First-principles data

crystal & symmetry & case & method & net spin moment [μB per atom] & measured \\
\hline
Ni5Au8Ag2 & Pnnm & - & PBE & 0.01 & - \\
CaVS$_3$ & P4mm, #99 & ferromagnetic order & SCAN & 0.21 & - \\
RuNbO$_4$ & Cmmm, #65 & - & PBE & 0.00 & - \\
NiBNP & P$\bar{6}$m2, #187 & fixed FeBNP cell & LDA & 0.00 & - \\
CdCo$_4$O$_5$ & I$\bar{4}$m2, #119 & - & r2SCAN & 1.20 & - \\
Fe2Pt3Ni3 & P4mm & - & r2SCAN & 1.24 & - \\
TiVP$_2$ & Imm2, #44 & +0.8% (010) biaxial strain & PBE & 0.09 & - \\
ZnMnNiO$_4$ & P4$_3$22, #95 & - & r2SCAN & 0.14 & ZnMnNiO4 (spinel, Fd-3m): saturation moment per atom = 0.124 μB \\
Pb$_2$MnV$_6$O$_{18}$ & R3, #146 & - & r2SCAN & 0.18 & - \\
CoF$_3$ & R$\bar{3}$c, #167 & - & r2SCAN & 1.00 & - \\
Pb$_2$RuNbO$_6$ & P4/mmm, #123 & - & LDA & 0.08 & - \\
CrTaC2 & P4/mmm & - & revPBE & 0.57 & - \\
ordered ScVGe$_{0.5}$Si$_{0.5}$ & P4mm, #99 & -1% strain applied along the [100] axis & LDA & 0.00 & - \\
CoFe$_2$ & Fmmm, #69 & (001) plane strained biaxially by -3%, remaining dimensions unchanged & r2SCAN & 2.36 & - \\
CuSO4 & Pmn21 & - & PBEsol & 0.09 & - \\
Cs$_4$CoGe$_2$O$_7$ & P$\bar{1}$, #2 & - & PBE+U & 0.21 & - \\
Pd2CoNi & P3m1 & on the lattice of Fe2CoNi & PBEsol & 0.75 & - \\
MnSSe & - & two-dimensional crystal & PBE & 0.96 & - \\
ilmenite NiTiO3 & R-3 & +2.4% uniaxial strain along [1-100] & PBE+U & 0.40 & unstrained NiTiO3 (R-3): saturation moment per atom = 0.446 μB (in a saturating field, 1.5 K, pulsed-field magnetisation) \\
CrSSe & - & two-dimensional crystal & PBEsol & 0.71 & - \\
Rb2LiMoF6 & Fm-3m & on the lattice of Cs2LiMoF6 & PBE & 0.30 & - \\
MnCrGaO$_4$ & Imma, #74 & - & r2SCAN & 1.14 & - \\
IrCo & R$\bar{3}$m, #166 & -2.4% (0001) biaxial strain & WC & 0.00 & - \\
Fe$_2$BiAsO$_6$ & R3, #146 & antiferromagnetic order between adjacent (10$\bar{1}$1) planes & PBEsol & 0.00 & - \\
NiSnI6 & R3 & - & LDA & 0.25 & - \\
Ba3LaNiO6 & R-3c & - & r2SCAN & 0.09 & - \\
Cs$_2$MoNaF$_6$ & Fm$\bar{3}$m, #225 & - & PW91 & 0.30 & - \\
rocksalt EuS & - & [111] axis strained by +1.6%, remaining dimensions unchanged & TPSS & 3.47 & unstrained EuS (Fm-3m): saturation moment per atom = 3.4 μB (powder, saturation magnetization extrapolated to 0 K) \\
Ni9Al2Ge & P4/mmm & - & r2SCAN & 0.18 & - \\
Co$_2$Pt$_2$PdNi & C2/m, #12 & (001) plane strained biaxially by +1%, remaining dimensions unchanged & WC & 0.94 & - \\
CrTiCN & Cm & at 1.5 GPa & PBEsol & 0.00 & - \\
Co$_2$Ge & Pnma, #62 & - & LDA & 0.47 & - \\